Formula  Space group  Functional  Average volume per atom [Å³/atom]  measured
Mg₂CuSbS₄  R3m, no. 160  r²SCAN+rVV10  19.0  -
Re₃C  P6₃/mmc, no. 194  r2SCAN  12.4  -
ThLa₃As₄  Pm3̄m, no. 221  r2SCAN  28.9  -
TaScO₄  I4₁md, no. 109  PBEsol  11.8  -
Rh₃SBr₇  P3m1, no. 156  r²SCAN+rVV10  24.1  -
Ra2P2Se6  P21/c  r²SCAN+rVV10  29.6  -
β-In₂Se₃  -  r²SCAN+rVV10  25.4  volume = 27.85 Å³/atom (diffraction)
In₃Pt₄Pd₂Y₃  P3̄m1, no. 164  PBEsol  18.8  -
Cd₃HgS₄  C2/m, no. 12  r²SCAN+rVV10  23.6  -
Tl2BiBr5  Pnma  r²SCAN+rVV10  31.4  -
SrRhH2  P4/mmm  r2SCAN  13.1  -
Pb₂ReC₅N₅  Imm2, no. 44  r²SCAN+rVV10  20.1  -
PbRhLi₂  F4̄3m, no. 216  r2SCAN  16.1  -
Pd₂CaSr  Fm3̄m, no. 225  r2SCAN  23.5  -
V₂MgCN₂  P3̄m1, no. 164  r2SCAN  9.0  -
BaSeO₃  Pm3̄m, no. 221  r²SCAN+rVV10  13.6  -
BaSr3Pt2  P-3m1  r2SCAN  40.9  -
PtAsS  P2₁3, no. 198  r2SCAN  17.9  -
wurtzite InP  P63mc  r²SCAN+rVV10  25.5  InP (F-43m): volume = 25.27 Å³/atom (diffraction)
UIn₂Ba₃O₉  P3̄m1, no. 164  r²SCAN+rVV10  15.3  -
K2TlSb2  Pnma  r2SCAN  39.2  -
TiRe2  P-3m1  r2SCAN  14.9  -
PbGeO₃  Pm3̄m, no. 221  r2SCAN  11.3  PbGeO3 (R-3): volume = 17.08 Å³/atom (293 K, diffraction)
VCs₂OF₅  I4mm, no. 107  r2SCAN  20.1  -